Formula, Space group, Case, Method, Remark, Result, expt.
Al12NbTa2Ti, Pmmm, under +4.5% shear between [010] and [001], GGA-PBE, -, mean distance to the nearest neighbour 2.716 Å; shortest distance from Ti to its first shell of neighbours 2.708 Å; longest distance from Ti to its first shell of neighbours 2.958 Å, -
carbon (C), -, "2D form, in-plane uniaxial ε = -1%, ⊥ shortest lattice translation", GGA-PBE, doubtful, work function 4.22 eV, -
Co3Cu, C2/m, -, EAM (force field), without LO-TO splitting, highest zone-center phonon frequency 309 cm⁻¹, -
AlGa2As3, Imm2, uniaxial strain ∥ [010]: -0.8%, PBE+D3, -, mean electron effective mass 0.05 electron masses, -
2H-zinc sulfide, -, "+2.4% strain along [11-20], no Poisson relaxation", LDA, without LO-TO splitting, highest zone-center phonon frequency 355 cm⁻¹, "unstrained ZnS (F-43m): highest zone-centre phonon 277.5 cm⁻¹ (16 K, Raman scattering)"
GeSiN2O, Cm, under biaxial strain of +3% in the (001) plane, LDA, -, longest distance from Si to its first shell of neighbours 1.761 Å; strain normal to the (001) plane -0.983 %, -
stishovite (silica), -, uniaxial strain ∥ [100]: -3%, GGA-PBEsol, without LO-TO splitting, highest zone-center phonon frequency 942 cm⁻¹, unstrained SiO2 (P42/mnm): highest zone-centre phonon 966.2 cm⁻¹ (Raman)
InBN2, P3m1, -, GW (G₀W₀@PBE), -, calculated smallest direct gap 1.577 eV, -
Al5P4As, I-4, -, GFN1-xTB (tight binding), without LO-TO splitting, highest zone-center phonon frequency 398 cm⁻¹, -
ZrTiCa2O6, P4/mcc, -, GGA-PBEsol, -, density 4.352 g/cm³; mean distance to the nearest neighbour 2.064 Å; lattice constant a 5.471 Å; lattice constant c 8.039 Å; mean distance from the Ca site to its 12 nearest neighbours 2.790 Å, -
La3Al3N2O6, Cm, -3% uniaxial strain along [010], GGA-PBEsol, -, lattice constant a 12.25 Å; lattice constant b 5.670 Å; lattice constant c 7.197 Å; density 5.015 g/cm³; mean distance to the nearest neighbour 1.906 Å; shortest distance from La to its first shell of neighbours 2.299 Å, -
NbMoSeTe3, P3m1, -, rev-vdW-DF2, -, volume 24.8 Å³ per atom, -
TaTiSiGe, Pmmm, -, MACE-MPA-0 (machine-learned potential), -, volume 16.0 Å³ per atom, -
TaZrSi2, Pmm2, -, PET-MAD-S 1.6 (machine-learned potential), doubtful: it relaxed to a cell whose proportions differ from the given one's by over 8%, bulk modulus 135 GPa, -
Ti2RhRu, P4/mmm, -, GGA-PBEsol, -, formation energy -0.74 eV per atom, -
FeAg2O2, R-3m, -, PET-OMat-S (machine-learned potential), doubtful: it relaxed to a cell whose proportions differ from the given one's by over 8%, elastic constant C11 201.9 GPa; elastic constant C12 46.27 GPa; elastic constant C13 38.20 GPa; elastic constant C33 166.1 GPa; elastic constant C44 -5.35 GPa, -
Mo3Ta2C5, P-6m2, -, SevenNet-l3i5 (machine-learned potential), -, volume 10.8 Å³ per atom, -
PdYSb, F-43m, at the lattice parameters of YNiSb, r²SCAN, -, bulk modulus 157 GPa, -
PtFeSr, Imma, uniaxial strain ∥ [100]: -2.4%, GGA-PBE, -, net magnetic moment 0.89 μB per atom, -
SnInAgCu, P3m1, under biaxial strain of +1% in the (10-10) plane, GGA-PBEsol, -, calculated band gap 0.00 eV, -
MoWTe4, P-6m2, under biaxial strain of +4.5% in the (0001) plane, GLLB-SC, doubtful, hole mass (harmonic mean over directions) 1.308 m_e, -
SnZrS2Se2, -, "2D form, uniaxial ε = +1% along the shortest lattice translation", HSE03, doubtful, ionization potential 6.45 eV, -
barium yttrium tantalate (Ba2YTaO6), P4/mmm, uniaxial strain ∥ [110]: +2%, GGA-PBEsol, -, mean transverse strain -0.358 %, -
MoWZr2S8, P3m1, -, r2SCAN+rVV10, doubtful, density of states within about 0.4 eV of the Fermi level 0.131 states/eV per atom, -